DFT results

Calculations on WS4 (space group P21) with r2SCAN+rVV10 yield a volume of 22.1 Å^3/atom.

Calculations on AlAsO6Zn2 (space group P2/c) with r2SCAN+rVV10 yield a volume of 10.3 Å^3/atom.

With r²SCAN, we obtain for Mg2NNbO5Ti (space group Pbca) a volume of 10.9 Å^3/atom.

Calculations on RuSiO4 (space group Pmma) with r²SCAN yield a volume of 11.3 Å^3/atom.

With LAK, we obtain for AlNaSi5 (space group Cmc21) a volume of 20.3 Å^3/atom.

With r²SCAN, we obtain for BaC2 (space group Cmcm) a volume of 20.9 Å^3/atom.

Calculations on CuMo2Pd (space group P4/nmm) with r²SCAN yield a volume of 14.5 Å^3/atom.

Calculations on HfCoNi4 (space group F-43m) with r²SCAN yield a volume of 12.2 Å^3/atom.

Calculations on Al4Mg2N8TiZr (space group P1) with r²SCAN yield a volume of 11.7 Å^3/atom.

Calculations on Li10MnO6 (space group Pc) with r2SCAN+U yield a volume of 8.8 Å^3/atom.

Calculations on CsFe3O6Tl2 (space group P321) with r2SCAN+rVV10 yield a volume of 16.5 Å^3/atom.

With r²SCAN, we obtain for N2TiY2 (space group Cm) a volume of 15.7 Å^3/atom.

Calculations on Se5SnZn3 (space group C222) with r2SCAN+rVV10 yield a volume of 24.5 Å^3/atom.

Calculations on bismuth triselenide (space group Fddd) with r2SCAN+rVV10 yield a volume of 30.7 Å^3/atom. Measurements on Bi2Se3 (R-3m) find a volume of 28.38 Å³/atom (diffraction).

With r2SCAN+U+rVV10, we obtain for H2Ni4O5 (space group P-3m1) a volume of 8.3 Å^3/atom.

With r2SCAN+rVV10, we obtain for AlInO5Sn (space group P2/m) a volume of 11.2 Å^3/atom.

With r2SCAN+rVV10, we obtain for B1 lead(II) selenide a volume of 28.9 Å^3/atom. As measured, PbSe (Fm-3m) has a volume of 28.67 Å³/atom (298 K, diffraction).

With r²SCAN, we obtain for Mn4Pd3Pt (space group I4/mmm) a volume of 14.7 Å^3/atom.

Calculations on Co2MnOZr3 (space group Fd-3m) with r²SCAN yield a volume of 14.6 Å^3/atom.

With r²SCAN, we obtain for Au7BiCr (space group C2/m) a volume of 19.4 Å^3/atom.

Calculations on Cu2Hg2Se5Si (space group P-3m1) with r2SCAN+rVV10 yield a volume of 21.1 Å^3/atom.

With r²SCAN, we obtain for NZn2 (space group R-3m) a volume of 14.3 Å^3/atom.

With r²SCAN, we obtain for K2Nb3O11Sb (space group P1) a volume of 12.5 Å^3/atom.

With r2SCANh, we obtain for F4FeLi2 (space group P4/mmm) a volume of 16.7 Å^3/atom.